DFT results

compound & symmetry & system & experimental value & functional & remark & result \\
\hline
K2CeHgF8(001) surface & P4/n & - & - & DFT-r2SCAN & may be polar & surface energy per unit area 1.3 J/m2 \\
Al3NbO4(PO4)2 & P31 & - & - & DFT-r2SCAN & - & crystal density 2.73 g cm⁻³; E_compound − E_competing phases 43 meV atom⁻¹; energy of cohesion 6.12 eV/atom \\
Sc6Ti10C15 & Im-3m & - & - & DFT-r2SCAN & the magnetic order is undecided & maximum atomic magnetic moment μ_max 0.02 μ_B; magnetization 0.03 T; absolute spin polarisation at the Fermi level 10 % \\
Ba3AlO & Imma & - & - & SCAN & - & enthalpy of formation -1.2 eV/atom \\
MgCuGa2 & Pnma & - & - & DFT-r2SCAN & - & enthalpy of formation -0.1 eV/atom \\
ThTiN2 & Pmmn & (103) surface & - & DFT-r2SCAN & - & WF 2.7 eV \\
Ba2ScIrO3 & Cmcm & - & - & DFT-r2SCAN & - & volume per atom 19 Å3/atom \\
V3Ge2C2(0001) surface & R-3m & - & - & DFT-r2SCAN & - & WF 5.5 eV \\
NbW2S5Cl & Pm & - & - & HSE06+D3 & - & calculated band gap 1.3 eV \\
ZrTiMnAl3 & P63mc & - & - & DFT-r2SCAN & - & crystal density 4.59 g cm⁻³; E_compound − E_competing phases 24 meV atom⁻¹; energy of cohesion 4.52 eV/atom; N(EF) 0.53 per eV per atom \\
CaCoC2 & Cmcm & - & - & DFT-r2SCAN & the magnetic order is undecided & maximum atomic magnetic moment μ_max 0.86 μ_B; magnetization 0.19 T; absolute spin polarisation at the Fermi level 28 %; FM stabilisation energy against the most favourable competing order 3.3 meV per magnetic atom \\
Sc5Ge3 & P63/mcm & - & - & DFT-r2SCAN & - & enthalpy of formation -0.9 eV/atom \\
Ba3PO2N2H(011) surface & Pnma & - & - & HSE06, as a correction to r2SCAN & - & depth of the HSE06 conduction band minimum below the vacuum level -0.67 eV; IP (HSE06, most stable facet) 3.07 eV \\
TlGaO2 & P-1 & - & - & DFT-r2SCAN & - & calculated band gap 1.2 eV \\
Ti5V4C6 & P21/m & - & - & DFT-r2SCAN & - & crystal density 5.06 g cm⁻³; E_compound − E_competing phases 69 meV atom⁻¹; energy of cohesion 6.60 eV/atom; N(EF) 0.43 per eV per atom \\
TiTaC2 & R-3m & face: (0 0 1) & - & DFT-r2SCAN & - & γ_(001) for the most stable termination 3.20 J/m2; Φ_(001) (most stable termination) 4.56 eV \\
Co5Ge & C2/m & - & - & DFT-r2SCAN & - & bulk modulus B 196 GPa \\
Ti3Sn2C2 & R-3m & - & - & DFT-r2SCAN & - & volume per atom 16 Å3/atom \\
lanthanum orthotellurate (La2TeO6) & P212121 & - & band gap 4.3 eV (powder, diffuse reflectance) & DFT-HSE06 & - & calculated band gap 5.0 eV \\
MgHg2ZnSe4 & I-42m & - & - & r2SCAN+rVV10 & - & G 16 GPa; Young modulus 45 GPa \\
Ru2ZrAl & Fm-3m & - & - & DFT-r2SCAN & - & G 84 GPa; Young modulus 222 GPa \\
NiZn2 & Pnma & - & - & DFT-r2SCAN & - & enthalpy of formation -0.2 eV/atom \\
magnesium tungstate (MgWO4) & P-1 & - & MgWO4 (P2/c): volume 10.98 Å³/atom (diffraction) & DFT-r2SCAN & - & volume per atom 13 Å3/atom \\
Ca3Ga2Te2O12 & I-42d & - & - & DFT-r2SCAN & - & net spin moment 0.0 μB/atom \\
Ca12Sb3(BO3)4As & P63/mmc & - & - & DFT-r2SCAN & - & calculated band gap 2.6 eV \\
Rh3AgSn2 & C2/m & - & - & DFT-r2SCAN & - & crystal density 11.16 g cm⁻³; E_compound − E_competing phases 11 meV atom⁻¹; energy of cohesion 4.62 eV/atom; N(EF) 0.34 per eV per atom \\
NaCu2SbS4 & I-4 & (110) surface & - & r2SCAN+rVV10 & may be polar & surface energy per unit area 0.5 J/m2 \\
Ge2As2Te5 & P-3m1 & - & - & r2SCAN+D4 & - & G 27 GPa; Young modulus 66 GPa \\
YSc3Hf5Ge8Se24 & Cm & - & - & r2SCAN+D4 & - & volume per atom 25 Å3/atom \\
Ir2Sn2Sb & P63/mmc & - & - & DFT-r2SCAN & - & volume per atom 21 Å3/atom \\
Fe2MnGe & P4/mmm & - & - & DFT-r2SCAN & - & volume per atom 12 Å3/atom \\
1T-tin disulfide & - & - & formation enthalpy -40 kcal/mol (berndtite) & r2SCAN+rVV10 & - & enthalpy of formation -0.5 eV/atom \\